First-principles data

* BaLaAuSeS2 [Cmcm], self-trapped hole: r2SCAN+rVV10 (remark: no self-trapped carrier was found) trapping energy 0.00 eV
* VCoGe [Pnma], (210) surface, ending in Ge over V: DFT-r2SCAN tensile surface stress averaged over directions 2.0 N/m
* monoclinic CaLaBiFeO6 (010) [Pc, #7], outermost layer O, subsurface O and CaO: DFT-r2SCAN moment within spheres of topmost atoms (Fe) 3.59 μB
* monoclinic C6H5O3PSn [Cc, #9]: DFT-HSE06 computed layer band gap 4.69 eV
* trigonal AgScP2S6 [P-31c, #163], oxygen substitutional on sulfur: r2SCAN+rVV10 with HSE06 band edges (remark: further charges may be stable) transition level above valence band (0/-2) 2.92 eV, transition level below conduction band (0/-2) 0.04 eV
* trigonal CaMg2Sb2 (10-11) [P-3m1, #164], outermost layer Mg, subsurface Sb: r2SCAN+rVV10 tensile surface stress averaged over directions 0.4 N/m
* orthorhombic MnIr6Al5 (001) [Cmmm, #65], outermost layer a half layer of MnAl2, subsurface 3 Ir: DFT-r2SCAN moment within spheres of topmost atoms (Mn) 4.14 μB
* zircon-type TbPO4, interstitial lithium, at the allowed chemical potentials that minimize its formation energy: r2SCAN with HSE06 band edges (remark: further charges may be stable) formation energy with Fermi level at valence band top (charge +1) -3.28 eV
* K6Pb2O5 [P-1], (101) surface, ending in O over 2 K, from the bulk band edges: DFT-HSE06 ionization potential 2.99 eV
* La3HfBi5 [P63/mcm], neutral Bi vacancy, site 4d at 1/3 2/3 0, Bi-rich: r2SCAN+rVV10 unrelaxed formation energy 1.95 eV
* tetragonal KAgO [I4/mmm, #139], oxygen monovacancy: r2SCAN with HSE06 band edges (remark: further charges may be stable) unpaired electrons (charge +1) 1, unpaired electrons (charge 0) 0.00
* monoclinic IrSiS [P2_1/c, #14], arsenic substitutional on sulfur: r2SCAN with HSE06 band edges (remark: further charges may be stable) unpaired electrons (charge 0) 1, unpaired electrons (charge -1) 0.00
* monoclinic GaVO4 (100) [C2/m, #12], outermost layer O, subsurface V, from the bulk band edges: DFT-HSE06 electron affinity 6.35 eV
* hexagonal ZrI3 [P6_3/mcm, #193]: r2SCAN+rVV10 volume 37.8 Å³/atom [expt.: volume 37.78 Å³/atom (diffraction)]
* trigonal TiP2O6F2 [P-3, #147]: r2SCAN+rVV10 volume 12.8 Å³/atom
* tetragonal SrZnAsF [P4/nmm, #129], zinc on the strontium site: r2SCAN with HSE06 band edges emission width at 300 K (hole capture at charge -1) 0.33 eV